crystal  space group  case  functional  remark  result  observed
trigonal Mo2ZrO8  P-3m1  -  SCAN0  -  theoretical bandgap energy 5.66 eV  -
tetragonal Cd2Mg2CsAs3  P4mm  -  r2SCAN  -  lowest ω_opt(Γ) (< 0 if imaginary) 40.44 cm-1; average lattice thermal conductivity at 300 K 1.320 W/mK; in-plane (⊥ c) lattice thermal conductivity at 300 K 1.761 W/mK; c-axis lattice thermal conductivity at 300 K 0.437 W/mK; average lattice thermal conductivity of the isotopically pure crystal at 300 K 1.348 W/mK  -
rhombohedral AlAgS2  R-3m  -  rev-vdW-DF2  -  cell volume per atom 19.6 Å3/atom  AlAgS2 (P3m1): volume = 18.14 Å³/atom (diffraction)
monoclinic Sn2Cd2AsSb3  C2  -  GAM  -  enthalpy of formation -0.04 eV/atom  -
rhombohedral CdMg4S5  R3m  -  r2SCAN  without LO-TO splitting  ω_max(Γ) 410 cm-1  -
hexagonal Au2YMg  P63/mmc  -  r2SCAN  -  phonon-limited basal-plane resistivity at 300 K 21.82 uOhm cm; phonon-limited resistivity along the c axis at 300 K 26.52 uOhm cm; EPC constant λ 0.471; mean free path of electrons at 300 K 5.810 nm  -
WCu2Ag  P4/mmm  -  vdW-DF3-opt1  -  cell volume per atom 13.9 Å3/atom  -
zinc-blende MgSe  F-43m  under biaxial strain of +0.75% in the (111) plane  PBEsol+D3  -  theoretical bandgap energy 2.60 eV  unstrained MgSe (zincblende, F-43m): band gap = 4.0 eV